Computed values

Formula & Symmetry & Case & experimental value & Functional & Remark & Result \\
\hline
BiSc3S2Te4 & R3m & - & - & rVV10 & without LO-TO splitting & ω_max(Γ) 257 cm-1 \\
HfCu4Zn & F-43m & - & - & HISS+SOC & - & density of states within about 0.2 eV of the Fermi energy 0.101 states/eV per atom; G_H 72.33 GPa; VRH Young's modulus 184.5 GPa; elastic stiffness constant C11 214.6 GPa; elastic stiffness constant C12 98.32 GPa; elastic stiffness constant C44 83.72 GPa \\
wurtzite BP & P63mc & -2.4% strain applied along the [0001] axis & BP (F-43m): smallest direct gap = 4.25 eV (film, photo- and electroreflectance) & GW (G₀W₀@r²SCAN) & - & computed direct band gap 3.589 eV \\
AgSeF6 & Fm-3m & - & - & PET-MAD-S 1.6 (machine-learned potential) & - & formation energy from the elements -1.54 eV atom⁻¹ \\